Task: estimate the r²SCAN result for FeRuSi4 in #123 (1/1 SL).
Answer: mean atomic volume 13 A^3/atom

Q: What does HSE give for CsPt2Rb3Sb4 in #38?
A: The ρ is 5.604 g/cm³, the mean NN distance is 3.027 Å, the a is 6.862 Å, the lattice constant b is 7.532 Å, the unit-cell edge length c is 14.52 Å and the mean Sb–neighbor distance (3 nearest neighbors) is 2.705 Å.

Q: What does SOGGA give for CuNi in #164 (4/4 SL)?
A: The electronic density of states near the Fermi level (within about 0.4 eV) is 1.008 states/eV per atom, the spin polarization ratio near the Fermi energy is -50.04 % and the maximum spin magnetic moment on a single atom is 0.647 μB.

Task: estimate the PET-MAD-S 1.6 (machine-learned potential) result for Ag2HfHgLi2 in #8 (remark: doubtful: it relaxed to a cell whose proportions differ from the given one's by over 8%).
Answer: G_Hill 18.12 GPa, modulus of elasticity (Hill average) 48.94 GPa, highest Gamma-point phonon wavenumber of the calculated cell 342.4 cm-1, polycrystalline Poisson's ratio ν (Hill average) 0.351, polycrystalline longitudinal sound velocity 2.899 km/s and vt (polycrystal) 1.390 km/s

Task: estimate the mTASK result for GaBiAl2O6 in R3 (1 + 1 superlattice).
Answer: mh* (harmonic average over directions) 1.738 m_0

Task: estimate the HSE result for ClIn in #225.
Answer: mean atomic volume 34 A^3/atom
Measurements on ClIn (P213) find a volume of 29.56 Å³/atom (diffraction).

Q: What does r²SCAN+rVV10 give for Ba2SnPbO6 in P4/mmm (2 + 2 superlattice)?
A: The electronic density of states near the Fermi level (within about 0.4 eV) is 0.191 states/eV per atom.

Q: What does HSE give for RbSScSe in #6 (1/1 SL)?
A: The ρ is 3.856 g/cm³, the mean NN distance is 2.826 Å, the a is 6.791 Å, the lattice constant b is 3.921 Å, the unit-cell edge length c is 8.129 Å and the cell angle beta (conventional cell) is 106.1 degrees.

Q: What does PBEsol+DMFT give for Rh3Sb in #221?
A: The computed VBM–CBM gap is 0.0 eV.

Task: estimate the r²SCAN result for AuCs2CuSe2 in #12.
Answer: CBM effective mass 0.40 m_0

Task: estimate the HSE result for GeMg2N4Si in #82.
Answer: ρ 3.852 g/cm³, mean NN distance 1.848 Å, a 4.632 Å, unit-cell edge length c 8.254 Å and mean Mg–neighbor distance (4 nearest neighbors) 2.087 Å

Q: What does SevenNet-0 (machine-learned potential) give for CaMgN3P in #8 (1/1 SL)?
A: The formation enthalpy is -1.0 eV/atom.

Q: What does r²SCAN-L give for PbGe5 in P21/m?
A: The electronic density of states near the Fermi level (within about 0.4 eV) is 0.090 states/eV per atom.

Q: What does PBEsol+DMFT give for HfPV2 in #63?
A: The largest screened d-shell local moment in the paramagnetic phase is 0.167 μB, the largest instantaneous d-electron local moment is 1.857 μB and the quasiparticle mass enhancement factor m*/mb is 1.229.

Q: What does GGA-PBEsol give for Co2GeHfSi in #123 (2/2 SL)?
A: The electronic density of states near the Fermi level (within about 0.4 eV) is 0.624 states/eV per atom.

Task: estimate the r²SCAN+SOC result for Au4CuIn in #65.
Answer: electronic density of states near the Fermi level (within about 0.4 eV) 0.286 states/eV per atom

Task: estimate the HSE result for Pd6SSe in #12 (2/2 SL).
Answer: mean atomic volume 16 A^3/atom

Task: estimate the evGW0@r²SCAN result for MgO3Sn in #63.
Answer: computed VBM–CBM gap 4.3 eV
Experiment gives MgO3Sn (phase not stated) an optical gap of 3.38 eV (film, direct allowed, spray-deposited from 1:1 Mg:Sn solution, annealed at 500 C, Tauc plot).

Q: What does DFT-LDA give for BPdPt in #31 (1/1 SL)?
A: The electronic density of states near the Fermi level (within about 0.4 eV) is 0.275 states/eV per atom.

Q: What does OFR2 give for Au3Cu3Pt2 in #13 (2/2 SL)?
A: The electronic density of states near the Fermi level (within about 0.4 eV) is 0.399 states/eV per atom.

Q: What does GGA-PBEsol give for CoGeTi in #62?
A: The mean atomic volume is 13 A^3/atom.

Q: What does OFR2 give for Ti2SnP in P63/mmc?
A: The computed VBM–CBM gap is 0.0 eV.

Q: What does mBJ give for ScAlTe3 in Imm2 (1 + 1 superlattice) (remark: doubtful)?
A: The mh* (harmonic average over directions) is 5.309 m_0.

Q: What does r²SCAN give for Co4NbTi in #216 (1/1 SL)?
A: The total magnetic moment per atom is 0.9 μB per atom.